DFT results

r²SCAN gives defect chalcopyrite Ga<sub>2</sub>Te<sub>4</sub>Zn (space group I-4) a bulk modulus B<sub>0</sub> of 35 GPa. As measured, Ga2Te4Zn (alloy, I-42m) has a bulk modulus of 39.8 GPa (295 K, diamond-anvil X-ray diffraction to 12.1 GPa).

PBEsol gives Pt5TlAs (space group P4/mmm) a G of 56 GPa and a Young's modulus (Y) of 154 GPa.

the study of adsorption in HSE06+D4 (starting from r2SCAN's structures) gives the (110) face of SbSnTa<sub>6</sub> (space group Pm-3) a ΔE<sub>ads</sub>(OH) at the HSE06-D4 level of -2.737 eV.

RPBE gives the (010) surface of Co2SnAs (space group P21/c) a RPBE adsorption energy of H of -0.32 eV.

r2SCAN+rVV10 gives Bi<sub>4</sub>STe<sub>5</sub> (space group Cm) a formation energy of the most stable exchange antisite pair of 1.16 eV.

r2SCAN+rVV10 gives a neutral B vacancy in CdAlBO4 (space group I-4) a total magnetic moment difference (cell with one vacancy minus perfect cell) of 1 μ_B.

r²SCAN predicts that Ga2AlN3 (space group Cmc21) has a G of 120 GPa and a Young's modulus (Y) of 300 GPa.

r²SCAN predicts that the (10-1) face of GeSc<sub>6</sub>Se<sub>5</sub> (space group C2/m) has a surface energy γ of 0.60 J/m2.

r²SCAN predicts that antiperovskite CLa<sub>3</sub>Sn has a mass density of 6.38 g/cm3, a formation energy ΔE<sub>cp</sub> relative to the most competing phases of -25 meV/atom, an atomisation energy per atom of 5.15 eV/atom and a density of states at the Fermi energy of 0.48 per eV per atom.

r²SCAN predicts that Al<sub>8</sub>CuY<sub>2</sub> (space group P4/mmm) has a net magnetization of 0.00 Bohr magnetons per atom.

PBEsol gives the (121) face of AlTi<sub>4</sub> (space group Imma) a work function of 4.11 eV.

r2SCAN+U predicts that Co<sub>2</sub>LiO<sub>15</sub>P<sub>5</sub> (space group Pc) has an E<sub>f</sub> of -2.28 eV/atom.

r²SCAN predicts that Co<sub>2</sub>Mn<sub>3</sub> (space group R-3m) has a largest atomic magnetic moment of 3.41 μ_B, a saturation magnetisation μ_0M_s of 0.00 T, an absolute spin polarisation at the Fermi level of 0.00 % and an energy change from FM to the most stable non-FM ordering of -64 meV per magnetic atom.

r2SCAN+rVV10, without spin-orbit coupling, at 300 K gives AsBiTe<sub>3</sub> (space group P2<sub>1</sub>/m) an electron density-of-states effective mass of 0.97 mₑ and a m*<sub>DOS</sub>,h of 1.93 mₑ.

r2SCAN+rVV10 gives the (20-1) face of Bi<sub>2</sub>InNa<sub>3</sub> (space group P2<sub>1</sub>/c) a surface energy γ of 0.43 J/m2.

r²SCAN gives Ga<sub>3</sub>Nb<sub>12</sub>Sb (space group Pmmm) a net magnetization of 0.00 Bohr magnetons per atom.